{"formula": "fluorite cerium(IV) oxide", "xc": "r²SCAN", "lattice constant a [Å]": 5.435, "volumetric mass density [g/cm^3]": 7.121, "average distance from each atom to its closest neighbor [Å]": 2.353, "min. O–1NN distance [Å]": 2.353, "longest center-to-vertex distance in the O coordination polyhedron [Å]": 2.353, "experiment": "a = 5.402 Å (fluorite), density 7.216 g/cm³ (fluorite, 299 K, X-ray density)"}
{"formula": "hcp metallic lithium", "sg": "#194", "xc": "PBEsol", "lattice constant a [Å]": 3.053, "lattice parameter c [Å]": 4.973, "volumetric mass density [g/cm^3]": 0.574, "average distance from each atom to its closest neighbor [Å]": 3.048, "average distance from Li to its 12 nearest neighbors [Å]": 3.051, "experiment": "a = 3.08 Å (hcp, 78 K, structure assignment uncertain), density 0.544 g/cm³ (hcp, 78 K, X-ray diffraction)"}
{"formula": "double perovskite barium magnesium tungstate", "case": "at 10 GPa", "xc": "PBEsol", "lattice constant a [Å]": 7.919, "volumetric mass density [g/cm^3]": 7.741, "average distance from each atom to its closest neighbor [Å]": 2.106, "min. Ba–1NN distance [Å]": 2.801, "longest center-to-vertex distance in the Ba coordination polyhedron [Å]": 2.801, "dilatation ΔV/V [%]": -6.133, "experiment": "Ba2MgWO6 (Fm-3m) at ambient pressure: a = 8.098 Å"}
{"formula": "Al2PSb", "sg": "#115", "case": "+0.75% uniaxial strain along [001]", "xc": "PBEsol", "lattice constant a [Å]": 4.091, "lattice parameter c [Å]": 5.858, "volumetric mass density [g/cm^3]": 3.501, "average distance from each atom to its closest neighbor [Å]": 2.472, "min. P–1NN distance [Å]": 2.424, "longest center-to-vertex distance in the P coordination polyhedron [Å]": 2.424}
{"formula": "magnesium aluminium oxide spinel", "xc": "PBEsol", "lattice constant a [Å]": 8.106, "volumetric mass density [g/cm^3]": 3.549, "average distance from each atom to its closest neighbor [Å]": 1.926, "min. O–1NN distance [Å]": 1.923, "longest center-to-vertex distance in the O coordination polyhedron [Å]": 1.944, "experiment": "a = 8.08 Å (fcc, 298 K), density 3.6 g/cm³"}
{"formula": "TaW2", "sg": "#139", "xc": "PBEsol", "lattice constant a [Å]": 3.185, "lattice parameter c [Å]": 9.610, "volumetric mass density [g/cm^3]": 18.68, "average distance from each atom to its closest neighbor [Å]": 2.745}
{"formula": "rhombohedral elemental antimony", "case": "-2% biaxial strain in the (0001) plane", "xc": "PBEsol", "lattice constant a [Å]": 4.236, "lattice parameter c [Å]": 11.34, "volumetric mass density [g/cm^3]": 6.883, "average distance from each atom to its closest neighbor [Å]": 2.907, "min. Sb–1NN distance [Å]": 2.907, "longest center-to-vertex distance in the Sb coordination polyhedron [Å]": 3.296, "experiment": "unstrained Sb (rhombohedral, R-3m): a = 4.307, c = 11.273 Å (hexagonal axes); unstrained Sb (α, R-3m): density 6.68 g/cm³"}
{"formula": "AgInSn", "sg": "R3m", "xc": "r²SCAN", "lattice constant a [Å]": 3.385, "lattice parameter c [Å]": 21.26, "volumetric mass density [g/cm^3]": 8.062, "average distance from each atom to its closest neighbor [Å]": 2.952}
{"formula": "La2O2Se", "sg": "P-3m1", "case": "+0.75% uniaxial strain along [0001]", "xc": "PBEsol", "lattice constant a [Å]": 4.037, "lattice parameter c [Å]": 7.147, "volumetric mass density [g/cm^3]": 6.400, "average distance from each atom to its closest neighbor [Å]": 2.543, "min. O–1NN distance [Å]": 2.401, "longest center-to-vertex distance in the O coordination polyhedron [Å]": 2.414, "experiment": "unstrained La2O2Se (hexagonal La2O3 type, P-3m1): a = 4.07, c = 7.124 Å"}
{"formula": "AuAgZn2", "sg": "Fm-3m", "xc": "PBEsol", "lattice constant a [Å]": 6.242, "volumetric mass density [g/cm^3]": 11.89, "average distance from each atom to its closest neighbor [Å]": 2.703, "experiment": "a = 6.294 Å (L2_1 Cu2MnAl type, slow cooled to room temperature)"}
{"formula": "aluminium nitride", "xc": "PBEsol", "lattice constant a [Å]": 3.114, "lattice parameter c [Å]": 4.984, "volumetric mass density [g/cm^3]": 3.253, "average distance from each atom to its closest neighbor [Å]": 1.891, "min. Al–1NN distance [Å]": 1.891, "longest center-to-vertex distance in the Al coordination polyhedron [Å]": 1.904, "experiment": "a = 3.111, c = 4.978 Å, density 3.3 g/cm³ (ceramic, 99% purity)"}
{"formula": "C14 SrMg2", "sg": "P63/mmc", "xc": "PBEsol", "remark": "doubtful: the k-mesh, or the interpolation on it, may be too coarse", "lattice constant a [Å]": 6.443, "lattice parameter c [Å]": 10.16, "experiment": "a = 6.43, c = 10.47 Å (C14 (MgZn2 type))"}